Calculated properties

At the r2SCAN+rVV10 level, cubic magnesium tantalate (MgTa2O6) (Pm-3, no. 200) shows a volume of 12.0 Å^3/atom. Experimentally, MgTa2O6 (P42/mnm) has a volume of 11.38 Å³/atom (diffraction). At the r2SCAN meta-GGA level, orthorhombic La3 Ni1 Zn3 (Imm2, no. 44) shows a volume of 24.4 Å^3/atom. According to r2SCAN+rVV10, monoclinic Ba2 O6 Sr1 U1 (P21/c, no. 14) has a volume of 17.2 Å^3/atom. At the r2SCAN meta-GGA level, monoclinic C2 N3 Sc8 (C2/m, no. 12) shows a volume of 15.1 Å^3/atom. At the r2SCAN meta-GGA level, NbCu4Sn (F-43m) (no spin) shows a volume of 14.1 Å^3/atom. At the r2SCAN+rVV10 level, ScTaC2 (R-3m) shows a volume of 11.6 Å^3/atom. At the r2SCAN meta-GGA level, monoclinic O8 Ta2 Zn3 (C2/c, no. 15) shows a volume of 12.3 Å^3/atom. When it is measured, the volume is 12.26 Å³/atom (diffraction). At the r2SCAN+rVV10 level, ScGeO (P4/nmm) shows a volume of 15.5 Å^3/atom. According to r2SCAN+rVV10, monoclinic Bi1 S6 Sc3 (P21/m, no. 11) has a volume of 20.7 Å^3/atom. According to r2SCAN meta-GGA, triclinic Ge4 O1 Si28 Ti32 (P1, no. 1) (no spin) has a volume of 14.8 Å^3/atom. According to r2SCAN meta-GGA, triclinic Bi8 O28 Pd1 Si7 (P1, no. 1) has a volume of 13.8 Å^3/atom. According to r2SCAN meta-GGA, hexagonal strontium oxide (SrO) (P63/mmc, no. 194) has a volume of 20.3 Å^3/atom. In experiments on SrO (Fm-3m), the volume is 17.01 Å³/atom (diffraction). At the r2SCAN+rVV10 level, hexagonal Pb3 Zr5 (P63/mcm, no. 193) shows a volume of 23.4 Å^3/atom. In the lab, Pb3 Zr5 (P63/mcm) shows a volume of 23.04 Å³/atom (diffraction). At the r2SCAN meta-GGA level, hcp aluminum shows a volume of 16.0 Å^3/atom. Measurements on Al (Fm-3m) find a volume of 16.60 Å³/atom (diffraction). At the r2SCAN+rVV10 level, tetragonal Ag1 Gd1 Te2 (P-421m, no. 113) shows a volume of 29.8 Å^3/atom. At the r2SCAN meta-GGA level, hexagonal Ca1 Cu2 Zn3 (P6/mmm, no. 191) shows a volume of 16.1 Å^3/atom. According to r2SCAN+rVV10, monoclinic Hg1 O14 P2 Sr2 Te2 Zn2 (P21/c, no. 14) has a volume of 14.3 Å^3/atom. According to r2SCAN+rVV10, tetragonal Cu1 O1 P1 Th1 (P4/nmm, no. 129) has a volume of 15.6 Å^3/atom. According to r2SCAN+rVV10, trigonal Ca2 Ga3 Ge1 (P3m1, no. 156) has a volume of 22.4 Å^3/atom. According to DFT-LDA, monoclinic N6 Ta3 Y1 (P21/m, no. 11) has a volume of 10.9 Å^3/atom. At the r2SCAN meta-GGA level, orthorhombic Cu6 Ge1 In1 (Pmm2, no. 25) shows a volume of 13.1 Å^3/atom. According to r2SCAN+rVV10, monoclinic Br2 F2 Sn1 (C2/c, no. 15) has a volume of 24.9 Å^3/atom. According to r2SCAN meta-GGA, orthorhombic Ag1 Eu1 Mg2 (Cmcm, no. 63) has a volume of 25.5 Å^3/atom. At the r2SCAN+U level, rhombohedral Li2 Mn2 O3 (R-3m, no. 166) shows a volume of 9.7 Å^3/atom.